## BaGe6 (space group Cmcm)
DFT-r2SCAN results
mean atomic volume: 23 Å³/atom
experimental value: volume = 22.73 Å³/atom (293 K, diffraction)

## Ta2ZnAl3 (space group No. 166)
DFT-r2SCAN results
bulk modulus K: 166 GPa

## Li5Nd4LuSe2S8 (space group No. 2)
DFT-r2SCAN results
remark: 4f moments left out
magnetic moment: 0.0 μB per atom

## K3Cr4F12 (space group No. 148)
r2SCAN+U+rVV10 results
E_form: -2.9 eV atom⁻¹

## EuB2O2F4 (space group No. 5)
DFT-r2SCAN results
remark: the magnetic order is undecided
maximum on-site magnetic moment: 6.77 μ_B
Js: 0.80 T
energetic preference for ferromagnetism over the lowest-lying alternative ordering: 0.0 meV per magnetic atom

## Bi2CdS4 (space group No. 122)
r2SCAN+rVV10 results
E_form: -0.5 eV atom⁻¹

## Fe(OH)2Cl·H2O (space group No. 1)
DFT-r2SCAN results
magnetic moment: 0.0 μB per atom

## CsFeF3 (space group P-1)
r2SCAN+U results
E_form: -2.8 eV atom⁻¹

## K4WO4Te (space group No. 6)
an optimally tuned hybrid (PBE-based, with a spin-orbit correction) results
offset of the lowest direct gap above the band gap, calculated with the optimally tuned hybrid: 0.07 eV

## Ba2ThP2 (space group No. 166)
r2SCAN+rVV10 results
mean atomic volume: 37 Å³/atom

## Mn3O2F2 (space group C2/m)
r2SCAN+U results
calculated bandgap energy: 0.5 eV

## Ag3VS4 (space group No. 86)
r2SCAN+rVV10 results
minimum of the donor d character at the valence band edge and the acceptor d character at the conduction band edge: 24 %

## AgCoS2 (space group No. 160)
r2SCAN+rVV10 results
E_form: -0.4 eV atom⁻¹

## KFeP (space group No. 194)
DFT-r2SCAN results
calculated bandgap energy: 0.8 eV

## PdVO4 (space group I41md)
r2SCAN+rVV10 results
mean atomic volume: 10 Å³/atom

## Ga4B9N9Se4 (space group No. 166)
DFT-HSE06 results
calculated smallest direct band-gap energy Eg,dir: 2.92 eV

## ScNiGa (space group P63/mmc)
DFT-r2SCAN results
shear modulus μ: 56 GPa
elastic modulus (E): 144 GPa

## Na4P2S7 (space group No. 8)
r2SCAN+rVV10 results
theoretical density: 2.19 g cm⁻³
energy relative to the most stable decomposition products: 27 meV atom⁻¹
crystal binding energy relative to isolated atoms: 3.46 eV atom⁻¹

## Ni2MnO4 (space group Cmmm)
r2SCAN+U results
mean atomic volume: 10 Å³/atom

## disodium sulfite (Na2SO3) (space group No. 147)
the RPA on the volume (on PBEsol's orbitals) results
V_RPA: 13.06 Å³/atom
experimental value: volume = 13.10 Å³/atom (diffraction)

## K3GdF6 (space group P21/c)
r2SCAN+rVV10 results
mean atomic volume: 18 Å³/atom

## Ca3LaSbTe3 (space group No. 132)
DFT-HSE06 results
calculated bandgap energy: 0.8 eV

## Pd2SBr2 (space group I41/amd)
r2SCAN+rVV10 results
magnetic moment: 0.0 μB per atom

## K2Ni(CN)2 (space group No. 139)
DFT-r2SCAN results
magnetic moment: 0.0 μB per atom

## MgCoGe (space group No. 62)
DFT-r2SCAN results
exothermicity of the O2 uptake reaction: 11.04 eV per molecule
first-step O2 uptake by mass: 10.3 %

## BaSrInTaO6 (space group No. 82), start: r²SCAN
G0W0 from r2SCAN results
G0W0-corrected r2SCAN minimum direct band gap: 6.45 eV
Eg,dir − Eg (G0W0 on r2SCAN): 0.08 eV

## ThIr3Si2 (space group No. 74)
DFT-r2SCAN results
bulk modulus K: 227 GPa

## Cu2SnTe3 (space group No. 44)
DFT-r2SCAN results
magnetic moment: 0.0 μB per atom

## CsRb2YBr6 (space group No. 7)
r2SCAN+rVV10 results
mean atomic volume: 39 Å³/atom

## SrReOF4 (space group No. 15)
DFT-r2SCAN results
largest altermagnetic band splitting: 0.02 eV
average altermagnetic spin splitting: 0.005 eV
E(lowest non-altermagnetic order) − E(lowest altermagnetic order): -0.1 meV per magnetic atom

## Li6Mn5O12 (space group No. 162)
r2SCAN+U results
mean atomic volume: 10 Å³/atom

## P2S18 (space group No. 2)
r2SCAN+D4 results
theoretical density: 2.00 g cm⁻³
energy relative to the most stable decomposition products: 43 meV atom⁻¹